First-principles data

Compound & Space group & System & Method & Remark & Result & experiment \\
\hline
CaSn$_{2}$ & P-3m1 & - & LAK & - & formation energy per atom -0.3 eV per atom & - \\
ZrSeTe & P6$_{3}$mc & - & HSE06+D3(BJ) & - & volume per atom 27 Å³ per atom & - \\
In$_{2}$H$_{2}$O$_{2}$SeS & Pm & - & r2SCAN & - & calculated density 4.709 g/cm³; average nearest-neighbor distance ⟨d$_{NN}$⟩ 1.630 Å; length of lattice vector a 6.033 Å; unit cell dimension b 3.735 Å; unit cell dimension c 6.262 Å; cell angle beta (conventional cell) 110.5 ° & - \\
cubic BAs & - & uniaxially strained by +1.5% along [001] & HISS & without LO-TO splitting & maximum zone-center phonon frequency (no LO-TO splitting) 736 cm⁻¹ & unstrained BAs (zinc blende, F-43m): highest zone-centre phonon = 698 cm⁻¹ (single crystal, 294 K, Raman spectroscopy) \\
HfGe & Fm-3m & - & PET-OMAD-S (machine-learned potential) & - & Hill-averaged shear modulus G$_{H}$ 60.73 GPa; isotropic Young's modulus in the Voigt–Reuss–Hill (VRH) scheme 156.2 GPa; elastic modulus C$_{11}$ 306.1 GPa; elastic modulus C$_{12}$ 29.07 GPa; elastic modulus C$_{44}$ 32.35 GPa; highest Γ-point phonon frequency of the simulation cell 230.9 cm⁻¹ & - \\
Cd$_{2}$HgZn$_{2}$Te$_{5}$ & R3m & - & PET-OMAD-S+D3(BJ) (machine-learned potential) & - & elastic modulus C$_{44}$ 13.28 GPa; ν$_{VRH}$ 0.352; polycrystalline P-wave velocity 3.257 km s⁻¹; aggregate shear-wave velocity V$_{S}$ 1.556 km s⁻¹; θ$_{D}$^el 166.6 K & - \\
In$_{6}$P$_{5}$Sb & C222 & - & r2SCAN & - & formation energy per atom -0.3 eV per atom & - \\
Al$_{5}$PSb$_{4}$ & I-4 & - & PBEsol & - & m$_{h}$* (harmonic average over directions) 0.231 m_e; Hill-averaged shear modulus G$_{H}$ 31.37 GPa; isotropic Young's modulus in the Voigt–Reuss–Hill (VRH) scheme 79.97 GPa; elastic modulus C$_{11}$ 94.73 GPa; elastic modulus C$_{12}$ 38.04 GPa & - \\
Hg5S3Te2 & I-4m2 & - & HISS & - & calculated lowest direct band-gap energy E$_{dir}$ 0.169 eV & - \\
HfSSe & P3m1 & biaxially strained by -0.8% in the (0001) plane & r2SCAN+D3(BJ) & without LO-TO splitting & maximum zone-center phonon frequency (no LO-TO splitting) 328 cm⁻¹ & - \\
SrRhGe3 & I4mm & at 5 GPa & PBEsol & - & average DOS within approximately ±0.2 eV of the Fermi level 0.331 states/eV per atom & - \\
GeSb$_{3}$ & R-3m & - & r2SCAN+rVV10 & - & volume per atom 28 Å³ per atom & - \\
Cs$_{2}$PdF$_{6}$ & Fm-3m & - & HSE06@PBE & - & calculated lowest direct band-gap energy E$_{dir}$ 4.582 eV & - \\
SrBeSbH & P3m1 & - & PET-OMat-S (machine-learned potential) & - & formation energy per atom -0.6 eV per atom & - \\
ZnAlBO$_{4}$ & I-4 & P = 12 GPa & vdW-DF3-opt1 & - & calculated energy gap 4.4 eV & - \\
SiSn & P-6m2 & P = 1.5 GPa & r2SCAN & - & calculated energy gap 0.4 eV & - \\
zircon-type HfSiO$_{4}$ & - & uniaxially strained by -2% along [110] & HSE06 & - & calculated lowest direct band-gap energy E$_{dir}$ 7.680 eV & - \\
MgCdSe2 & I-42d & - & TPSS & doubtful: it includes the strain energy of another functional's geometry & formation energy per atom -1.0 eV per atom & - \\
LiAlI$_{4}$ & I-4 & - & N12 & doubtful: it relaxed to a cell whose proportions differ from the given one's by over 8% & elastic modulus C$_{13}$ 1.66 GPa; elastic modulus C$_{33}$ 4.77 GPa; elastic modulus C$_{44}$ 2.16 GPa; ν$_{VRH}$ 0.128; polycrystalline P-wave velocity 1.104 km s⁻¹; aggregate shear-wave velocity V$_{S}$ 0.721 km s⁻¹ & - \\
Ti$_{3}$MoIn$_{2}$ & P4/mmm & - & PBEsol & - & average DOS within approximately ±0.2 eV of the Fermi level 0.628 states/eV per atom; Hill-averaged shear modulus G$_{H}$ 57.43 GPa; isotropic Young's modulus in the Voigt–Reuss–Hill (VRH) scheme 149.6 GPa; elastic modulus C$_{11}$ 202.7 GPa; elastic modulus C$_{12}$ 99.96 GPa; elastic modulus C$_{13}$ 98.13 GPa & - \\
Na$_{2}$InAlSe$_{4}$ & I-4 & - & PBEsol & - & electron effective mass 0.22 m_e & - \\
AlB3N4 & P-4m2 & +1.5% uniaxial strain along [110] & PBEsol & - & lowest optical phonon frequency at Γ (imaginary shown as negative) 274.9 cm⁻¹; isotropic average of the lattice thermal conductivity tensor at 300 K 220.2 W/m-K; κ$_{ph}$(300 K) perpendicular to the c axis 259.4 W/m-K; lattice thermal conductivity κ$_{L}$ along c at 300 K 141.8 W/m-K; directionally averaged lattice thermal conductivity at 300 K without isotope scattering 244.1 W/m-K & - \\
HfZr2Ti3Nb3Pd3 & Cmm2 & - & PBEsol & - & formation energy per atom -0.3 eV per atom & - \\
chalcopyrite AgAlTe$_{2}$ & - & uniaxially strained by -0.8% along [110] & r2SCAN & - & strain averaged over the two transverse directions 0.269 % & - \\